1. RbScSeS in Pm, 1 + 1 superlattice: revTPSS (remark: doubtful) directionally averaged hole effective mass (harmonic mean) 0.485 m_e
2. HfZrIn₆ in I4mm, 1/1 superlattice: AM05 electronic DOS in a window of about ±0.4 eV centered on the Fermi energy 0.319 states/eV per atom
3. Sr₂CuBi in Fm3̄m: HSE06 crystallographic density Dx 5.844 g/cm3, average nearest-neighbor distance 3.457 angstrom, a-axis length 7.984 angstrom, average distance d_avg from Cu to the 8 nearest atoms 3.457 angstrom
4. Nb₆InSn in Pm3̄, 1/1 superlattice: WC (remark: doubtful: the average over energy may be far from the value at the Fermi level itself, and can even change the other way) electronic DOS in a window of about ±0.4 eV centered on the Fermi energy 1.273 states/eV per atom
5. MnPtSe₄ in C2/m: r²SCAN+rVV10 a-axis length 12.64 angstrom, b lattice parameter 3.672 angstrom, c lattice constant 6.311 angstrom, crystallographic density Dx 7.374 g/cm3, average nearest-neighbor distance 2.505 angstrom, angle β between the conventional lattice vectors a and c 119.5 deg
6. AlSb in P63/mmc: PBEsol volume 23.1 A^3/atom [experimental value: AlSb (F-43m): volume 28.86 Å³/atom (diffraction)]
7. WMoAsPBr₂ in P3m1, 1/1 superlattice: r²SCAN+D3(BJ) formation energy per atom -0.22 eV/atom
8. MgZr₂ in R3̄m: WC calculated energy gap 0.00 eV
9. VPd₂Pt₂ in P4/m, 1/1 superlattice: PBEsol calculated energy gap 0.00 eV
10. BaSrAu₂P₂ in Pmm2, 2/2 superlattice: HSE06 electronic DOS in a window of about ±0.4 eV centered on the Fermi energy 0.119 states/eV per atom
11. Mn₂Ga₂Se₅, sheet, 180°-twisted bilayer with Se directly above non-interfacial Se: LDA electronic DOS in a window of about ±0.2 eV centered on the Fermi energy 0.311 states/eV per atom, highest spin magnetic moment among all atomic sites 4.072 μB
12. Co2PdNi3 in P3m1: EAM (force field) GH 64.01 GPa, E_VRH 170.6 GPa, elastic stiffness constant C11 276.9 GPa, elastic stiffness constant C12 126.6 GPa, elastic stiffness constant C13 107.1 GPa, elastic stiffness constant C33 294.6 GPa
13. Cr2HfZrTa2C6 in Pmn21, 2 + 2 superlattice: SevenNet-0 (machine-learned potential) (remark: not the ground state) formation energy per atom -0.42 eV/atom
14. MgMnSe₂ in P4/mmm, 1/1 superlattice: WC (remark: not the ground state) electronic DOS in a window of about ±0.4 eV centered on the Fermi energy 0.298 states/eV per atom, spin polarization ratio near the Fermi energy -26.71 %, highest spin magnetic moment among all atomic sites 4.073 μB
15. NbFeNi₂ in P4/mmm: OFR2 calculated energy gap 0.00 eV
16. La₂Pd₄Sb₂AsP in P4̄m2, 1/1 superlattice: r2SCAN volume 20.9 A^3/atom
17. ScTiAu2 in Pmm2, 1 + 1 superlattice: WC volume 17.6 A^3/atom
18. BaCaSTe in P21/m: GLLB-SC (remark: doubtful) conduction-band effective mass 0.42 m_e
19. BaSrAg₄Pd₂ in C2/m, 2/2 superlattice: vdW-DF2 (remark: doubtful: differences from other cells or methods may come from unequal k-meshes, smearings or other settings) electronic DOS in a window of about ±0.4 eV centered on the Fermi energy 0.353 states/eV per atom
20. La₄MgAgPb₂ in P4/mmm, 3/3 superlattice: OFR2 (remark: doubtful: it includes the strain energy of another functional's geometry) formation energy per atom -0.45 eV/atom
21. Fe3CuBi2Sb2Te4 in Pm, 1 + 1 superlattice: r2SCAN (remark: not the ground state) electronic DOS in a window of about ±0.4 eV centered on the Fermi energy 0.438 states/eV per atom, spin polarization ratio near the Fermi energy -68.87 %, highest spin magnetic moment among all atomic sites 2.968 μB
22. W₂Rh₄CuNi in P4/nmm, 2/2 superlattice: r2SCAN volume 13.6 A^3/atom
23. BaSrO₂ in P6̄m2, 1/1 superlattice: rigid-ion Morse (force field) bulk modulus B 63 GPa
24. CdZn2BiSb in P3m1, 1 + 1 superlattice: r²SCAN-L calculated energy gap 0.00 eV
25. tin(IV) selenide in I4̄2d: PBEsol (remark: doubtful: it relaxed to a cell whose proportions differ from the given one's by over 8%) volume 29.9 A^3/atom [experimental value: SnSe2 (P-3m1): volume 25.73 Å³/atom (diffraction)]
26. Ni₂BiSb in Amm2: r2SCAN electronic DOS in a window of about ±0.4 eV centered on the Fermi energy 0.557 states/eV per atom
27. Li₂Au₂SeS in Amm2, 1/1 superlattice: M05 calculated energy gap 2.73 eV
28. PNBrCl in Cm, 2/2 superlattice: GLLB-SC directionally averaged hole effective mass (harmonic mean) 3.523 m_e
29. Cu₆InSn in P4/mmm, 1/1 superlattice: r²SCAN+D3(BJ) calculated energy gap 0.00 eV
30. Pd₂AgSn in Fm3̄m: r2SCAN formation energy per atom -0.38 eV/atom
31. HfSnPb in Amm2, 1/1 superlattice: rMS-RPBEl calculated energy gap 0.00 eV
32. α-uranium disilicide: PBEsol formation energy per atom -0.31 eV/atom [experimental value: formation enthalpy -131 kJ/mol, or -0.451 eV/atom (direct-reaction calorimetry)]